| formula | space group | case | method | remark | result | expt. |
|---|---|---|---|---|---|---|
| orthorhombic MnRh3Sc2 | Cmmm, #65 | - | DFT (PBEsol) | - | average DOS within approximately ±0.2 eV of the Fermi level 0.345 states/eV per atom; spin polarisation near the Fermi level 31.19 %; Voigt–Reuss–Hill shear modulus 67.68 GPa; isotropic Young's modulus in the Voigt–Reuss–Hill (VRH) scheme 178.7 GPa; maximum site-projected spin moment 3.768 μB; ν (Hill average) 0.320 | - |
| cubic Sn2Zn | Fm-3m, #225 | neutral vacant tin site (VSn), supercell size: 24 atoms, chemical potential limit: Sn-rich | DFT (PBEsol) | doubtful | defect formation energy 0.8 eV | - |
| tetragonal PtRh3 | I4/mmm, #139 | - | hybrid DFT (HSE06) | - | average DOS within approximately ±0.4 eV of the Fermi level 1.070 states/eV per atom | - |
| Pb4SnS5 | R-3m | - | PET-OMat-S (machine-learned potential) | - | volume 27 A^3/atom | - |
| AuBi2Sb | R-3m | (10-10) surface, 11.2 Å film | r²SCAN+SOC | doubtful: it includes the strain energy of another functional's geometry | surface energy σ 0.4 J m-2 | - |
| HfZrC | P3m1 | (11-20) surface, 4.9 Å film | r²SCAN+SOC | - | average DOS within approximately ±0.2 eV of the Fermi level 0.933 states/eV per atom | - |
| tetragonal As2CuDy | P4/nmm, #129 | - | SevenNet-l3i5 (machine-learned potential) | - | volume 19 A^3/atom | volume = 18.57 Å³/atom (295 K, diffraction) |
| Mg3Hg2STe4 | Cm | - | DFT (PBEsol) | - | calculated energy gap 0.0 eV | - |